Calculated properties

compound	space group	system	functional	result	measured
ordered WS₀.₅Se₁.₅	P3̄m1	P-3m1 order with 20% unlike pairs	PBE+D3(BJ)	theoretical density 9.191 g/cm^3; average distance from each atom to its closest neighbor 2.493 Å; a-axis length 3.245 Å; cell length c 25.23 Å	-
MgP₂O₆	P4₂/mnm	-	DFT (PBEsol)	theoretical density 4.168 g/cm^3; average distance from each atom to its closest neighbor 1.738 Å; a-axis length 4.243 Å; cell length c 8.064 Å; average of the 6 shortest interatomic distances from the P site 1.735 Å	MgP2O6 (amorphous): density 2.43 g/cm³ (melt-quenched glass)
SrCu2TiSe4	Ama2	-	DFT (PBE)	theoretical density 4.878 g/cm^3; average distance from each atom to its closest neighbor 2.529 Å; a-axis length 10.92 Å; lattice parameter b 10.91 Å; cell length c 6.610 Å; average of the 4 shortest interatomic distances from the Ti site 2.422 Å	-
BiSbSe₄	Cmcm	-	r2SCAN meta-GGA	theoretical density 5.116 g/cm^3; average distance from each atom to its closest neighbor 2.530 Å; a-axis length 9.541 Å; lattice parameter b 8.828 Å; cell length c 9.968 Å; average of the 4 shortest interatomic distances from the Sb site 2.500 Å	-
GaSbP₂	P4̄m2	-	DFT (PBEsol)	theoretical density 4.345 g/cm^3; average distance from each atom to its closest neighbor 2.445 Å; a-axis length 3.885 Å; cell length c 6.416 Å; average of the 4 shortest interatomic distances from the Sb site 2.691 Å	-
multilayer Ti₃C₂ MXene	-	-	DFT (PBEsol)	theoretical density 4.633 g/cm^3; average distance from each atom to its closest neighbor 2.078 Å; a-axis length 3.044 Å; cell length c 14.98 Å; first-shell ⟨d⟩ at the Ti site 2.115 Å	-
MgF₂	Imma	-	DFT (PBEsol)	theoretical density 1.903 g/cm^3; average distance from each atom to its closest neighbor 1.907 Å; a-axis length 3.865 Å; lattice parameter b 6.352 Å; cell length c 8.860 Å; closest interatomic contact involving magnesium 1.868 Å	MgF2 (sellaite, P42/mnm): density 3.18 g/cm³
zinc-blende Si₀.₅Ge₀.₅	-	-	r2SCAN meta-GGA	theoretical density 3.926 g/cm^3; average distance from each atom to its closest neighbor 2.401 Å; a-axis length 5.544 Å; average of the 4 shortest interatomic distances from the Si site 2.401 Å	-
ordered Ga₀.₇₅Al₀.₂₅P	P3m1	-	DFT (PBEsol)	theoretical density 3.703 g/cm^3; average distance from each atom to its closest neighbor 2.355 Å; a-axis length 3.839 Å; cell length c 25.30 Å; average of the 4 shortest interatomic distances from the P site 2.358 Å	-
ZrSi2O6	C222	-	DFT (PBEsol)	theoretical density 2.622 g/cm^3; average distance from each atom to its closest neighbor 1.658 Å; a-axis length 5.184 Å; lattice parameter b 9.908 Å; cell length c 6.004 Å; average of the 4 shortest interatomic distances from the Zr site 1.946 Å	-
cubic CaSnO₃	-	-	r2SCAN meta-GGA	theoretical density 5.272 g/cm^3; average distance from each atom to its closest neighbor 2.178 Å; a-axis length 4.023 Å; average of the 6 shortest interatomic distances from the Sn site 2.012 Å	a = 3.8 Å (diffraction); CaSnO3 (perovskite type, Pnma): density 5.572 g/cm³ (X-ray cell volume)
Li₂VNbO₆	R3̄	-	DFT (PBE)	theoretical density 4.180 g/cm^3; average distance from each atom to its closest neighbor 1.922 Å; a-axis length 5.135 Å; cell length c 13.24 Å; average of the 6 shortest interatomic distances from the V site 1.885 Å	-